{"formula": "Mg3S2Te", "sg": "P-3m1", "xc": "optB88-vdW", "V/N [A^3/atom]": 21.0}
{"formula": "AlB2N2As", "sg": "P3m1", "xc": "PET-MAD-S 1.6 (machine-learned potential)", "V/N [A^3/atom]": 9.9}
{"formula": "gamma-manganese(II) sulfide", "case": "at 2 gigapascals", "xc": "DFT-r2SCAN", "remark": "not the ground state", "V/N [A^3/atom]": 21.9, "expt.": "MnS (F-43m) at ambient pressure: volume = 21.95 Å³/atom (diffraction)"}
{"formula": "Li2SiSe2S", "sg": "Cmc21", "xc": "vdW-DF2", "V/N [A^3/atom]": 23.0}
{"formula": "C10H8Br2Fe", "sg": "P21", "case": "at 3 gigapascals", "xc": "HSE06+D3(BJ)", "V/N [A^3/atom]": 9.8, "expt.": "C10H8Br2Fe (P21) at ambient pressure: volume = 11.53 Å³/atom (100 K, diffraction)"}
{"formula": "ZrSn2SSe5", "sg": "P3m1", "xc": "r2SCAN+rVV10", "V/N [A^3/atom]": 25.7}
{"formula": "Co2Cu3Fe3", "sg": "Pm", "xc": "PET-OMat-S (machine-learned potential)", "V/N [A^3/atom]": 11.5}
{"formula": "cubic cesium lead chloride", "case": "+0.5% isotropic strain within the (001) plane", "xc": "CHGNet 0.3.0 (machine-learned potential)", "V/N [A^3/atom]": 38.2, "expt.": "unstrained CsPbCl3 (Pm-3m): volume = 35.22 Å³/atom (diffraction)"}
{"formula": "CoAl2TeO8", "sg": "Cmmm", "xc": "DFT-HSE06", "V/N [A^3/atom]": 9.3}
{"formula": "CdZn2S2Se", "sg": "R3m", "xc": "r2SCAN-L", "V/N [A^3/atom]": 22.5}
{"formula": "YScTl2Se4", "sg": "P2/m", "xc": "DFT-HSE06", "V/N [A^3/atom]": 27.7}
{"formula": "RbMnBi", "sg": "P4/nmm", "xc": "rMS-RPBEl", "remark": "not the ground state", "V/N [A^3/atom]": 37.1}
{"formula": "1T-HfTe2", "sg": "P-3m1", "case": "-1.6% uniaxial strain along [11-20]", "xc": "r2SCAN+D3(BJ)", "V/N [A^3/atom]": 30.4}
{"formula": "FePt2Ni", "sg": "P4/mmm", "case": "-1% uniaxial deformation along [100]", "xc": "EAM (force field)", "V/N [A^3/atom]": 12.7}
{"formula": "KNiRhCl6", "sg": "P-31m", "xc": "PET-OMat-S (machine-learned potential)", "V/N [A^3/atom]": 27.5}
{"formula": "B3P2As", "sg": "Pmm2", "case": "at 8 gigapascals", "xc": "PET-OMat-S (machine-learned potential)", "V/N [A^3/atom]": 11.8}